{"compound": "tetragonal LaAu2Si2", "space_group": "#139", "method": "GGA-PBEsol", "volume [A^3/atom]": 19.2, "lab value": "volume = 19.15 Å³/atom (diffraction)"}
{"compound": "rhombohedral InAlO3", "space_group": "#161", "system": "-1% (0001) biaxial strain", "method": "DFT-LDA", "volume [A^3/atom]": 9.8}